Calculated properties

Task: estimate the r2SCAN+rVV10 result for C₁₅Cl₈Mo₄N₃O₄ [Amm2, no. 38] (remark: the magnetic order is undecided).
Answer: largest atomic moment 0.08 μB, magnetisation 0.02 T, size of the spin polarisation at Fermi level 1 % and lead of parallel spins over the best other order 3 meV per magnetic atom

Q: What does r²SCAN give for Ru₂Ta₃ [P4/nmm, no. 129] (remark: the magnetic order is undecided)?
A: The largest atomic moment is 0.41 μB, the magnetisation is 0.05 T, the size of the spin polarisation at Fermi level is 37 % and the lead of parallel spins over the best other order is 1 meV per magnetic atom.

Task: estimate the r²SCAN result for FeIr₅ [Cmmm, no. 65].
Answer: largest atomic moment 3.23 μB, magnetisation 0.00 T, size of the spin polarisation at Fermi level 0.00 % and lead of parallel spins over the best other order -76 meV per magnetic atom

Task: estimate the HSE06 result for MoBO3 [C2/c].
Answer: largest atomic moment 0.97 μB and magnetisation 0.00 T

Task: estimate the r²SCAN result for CoHf₂Nb₇Ti₂ [P4/mmm, no. 123] (remark: the magnetic order is undecided).
Answer: largest atomic moment 1.39 μB, magnetisation 0.00 T, size of the spin polarisation at Fermi level 0.00 % and lead of parallel spins over the best other order -0.4 meV per magnetic atom

Task: estimate the r²SCAN result for Al₂FeSi₂ [C2/m, no. 12].
Answer: largest atomic moment 0.93 μB, magnetisation 0.00 T, size of the spin polarisation at Fermi level 0.00 % and lead of parallel spins over the best other order -11 meV per magnetic atom

Task: estimate the r2SCAN+rVV10 result for BaBi₃LiMn [P4/nmm, no. 129].
Answer: largest atomic moment 4.30 μB, magnetisation 0.00 T, size of the spin polarisation at Fermi level 0.00 % and lead of parallel spins over the best other order -242 meV per magnetic atom

Q: What does r2SCAN+rVV10 give for AlNi₅Te₂ [I4/mmm, no. 139] (remark: the magnetic order is undecided)?
A: The largest atomic moment is 0.20 μB, the magnetisation is 0.00 T, the size of the spin polarisation at Fermi level is 0.00 % and the lead of parallel spins over the best other order is -1 meV per magnetic atom.

Task: estimate the HSE06 result for CSY₂ [C2/m, no. 12] (remark: the magnetic order is undecided).
Answer: largest atomic moment 0.24 μB, magnetisation 0.00 T and lead of parallel spins over the best other order -6 meV per magnetic atom

Task: estimate the r²SCAN result for patronite VS4 [C2/c].
Answer: largest atomic moment 0.97 μB, magnetisation 0.00 T and lead of parallel spins over the best other order -123 meV per magnetic atom

Task: estimate the r²SCAN result for NiO₈Rh₃Sr₂ [R3̄m, no. 166].
Answer: largest atomic moment 1.63 μB, magnetisation 0.00 T, size of the spin polarisation at Fermi level 0.00 % and lead of parallel spins over the best other order -2 meV per magnetic atom

Task: estimate the r²SCAN result for Zr3B3N [R3m] (remark: the magnetic order is undecided).
Answer: largest atomic moment 0.05 μB, magnetisation 0.02 T and size of the spin polarisation at Fermi level 67 %

Q: What does r²SCAN give for Hf₂N₈NbZr₅ [Immm, no. 71] (remark: the magnetic order is undecided)?
A: The largest atomic moment is 0.12 μB, the magnetisation is 0.01 T, the size of the spin polarisation at Fermi level is 2 % and the lead of parallel spins over the best other order is 1 meV per magnetic atom.

Experimentally, CsNiF3 (P63/mmc) has an ordered moment of 2.26 μB (for Ni, neutron diffraction). Experimentally, CsNiF3 (phase not stated) has a saturation moment per atom of 0.12 μB (4.2 K, not the form ordering near 2.7 K).
Q: What does HSE06 give for cesium nickel fluoride [Pm3̄m, no. 221]?
A: The largest atomic moment is 1.78 μB, the magnetisation is 0.00 T and the lead of parallel spins over the best other order is -46 meV per magnetic atom.

Q: What does r2SCAN+U give for BiNiO4 [I41md]?
A: The largest atomic moment is 1.17 μB, the magnetisation is 0.17 T and the lead of parallel spins over the best other order is 39 meV per magnetic atom.

Q: What does r2SCAN+U give for MnO₄Pt [Pnc2, no. 30]?
A: The largest atomic moment is 2.60 μB, the magnetisation is 0.00 T and the lead of parallel spins over the best other order is -8.7 meV per magnetic atom.

Q: What does r²SCAN give for CoTi4N3 [P63/mmc] (remark: the magnetic order is undecided)?
A: The largest atomic moment is 1.40 μB, the magnetisation is 0.00 T, the size of the spin polarisation at Fermi level is 0.00 % and the lead of parallel spins over the best other order is -4 meV per magnetic atom.

Task: estimate the r2SCAN+U result for MgNiO₇P₂ [P1, no. 1] (remark: the magnetic order is undecided).
Answer: largest atomic moment 1.73 μB, magnetisation 0.04 T and lead of parallel spins over the best other order 0.0 meV per magnetic atom

Task: estimate the r²SCAN result for Rb3Te [Pnma] (remark: the magnetic order is undecided).
Answer: largest atomic moment 0.06 μB, magnetisation 0.04 T and size of the spin polarisation at Fermi level 48 %

Task: estimate the r2SCAN+rVV10 result for lithium vanadium disulfide [R3̄m, no. 166] (remark: the magnetic order is undecided).
Answer: largest atomic moment 1.64 μB and magnetisation 0.00 T

Q: What does r²SCAN give for BaEuF₄ [I4₁/amd, no. 141] (remark: the magnetic order is undecided)?
A: The largest atomic moment is 6.79 μB, the magnetisation is 0.76 T and the lead of parallel spins over the best other order is 0.0 meV per magnetic atom.

Task: estimate the r²SCAN result for O₆RuTiY [C2/m, no. 12].
Answer: largest atomic moment 1.54 μB, magnetisation 0.00 T and lead of parallel spins over the best other order -31 meV per magnetic atom

Task: estimate the r²SCAN result for AsMgNU [P4/nmm, no. 129] (remark: the magnetic order is undecided).
Answer: largest atomic moment 1.65 μB and magnetisation 0.31 T

Q: What does r²SCAN give for Co₃Ge₃Mn₂V [Ima2, no. 46]?
A: The largest atomic moment is 3.54 μB, the magnetisation is 1.16 T, the size of the spin polarisation at Fermi level is 18 % and the lead of parallel spins over the best other order is 63 meV per magnetic atom.

Q: What does r²SCAN give for C₄Sc₃ [P4/mcc, no. 124] (remark: the magnetic order is undecided)?
A: The largest atomic moment is 0.06 μB, the magnetisation is 0.02 T and the size of the spin polarisation at Fermi level is 12 %.

Task: estimate the r²SCAN result for H₁₀LiNi₆Rh [Cmmm, no. 65] (remark: the magnetic order is undecided).
Answer: largest atomic moment 0.32 μB, magnetisation 0.07 T and size of the spin polarisation at Fermi level 1 %

Task: estimate the r²SCAN result for Fe₃Pd [Pm3̄n, no. 223].
Answer: largest atomic moment 3.04 μB, magnetisation 2.04 T, size of the spin polarisation at Fermi level 59 % and lead of parallel spins over the best other order 251 meV per magnetic atom

Q: What does r²SCAN give for Sc₂Se [P3̄m1, no. 164]?
A: The largest atomic moment is 0.33 μB, the magnetisation is 0.00 T, the size of the spin polarisation at Fermi level is 0.00 % and the lead of parallel spins over the best other order is -10 meV per magnetic atom.

As measured, IrMnSb (F-43m) has a saturation moment per atom of 1.27 μB (C1_b half-Heusler).
Task: estimate the r²SCAN result for half-Heusler IrMnSb (remark: the magnetic order is undecided).
Answer: largest atomic moment 3.80 μB, magnetisation 0.70 T, size of the spin polarisation at Fermi level 17 % and lead of parallel spins over the best other order 1 meV per magnetic atom

Q: What does r2SCAN+U give for MnO₄Pd [P2₁/c, no. 14]?
A: The largest atomic moment is 2.57 μB, the magnetisation is 0.00 T and the lead of parallel spins over the best other order is -25 meV per magnetic atom.

Q: What does r2SCAN+U give for K2Ni3TeO8 [P21/c] (remark: the magnetic order is undecided)?
A: The largest atomic moment is 1.66 μB, the magnetisation is 0.24 T and the lead of parallel spins over the best other order is 0.0 meV per magnetic atom.

Q: What does r²SCAN give for Cr₃Mg₁₀S₁₃ [R3, no. 146]?
A: The largest atomic moment is 3.51 μB, the magnetisation is 0.00 T and the lead of parallel spins over the best other order is -14 meV per magnetic atom.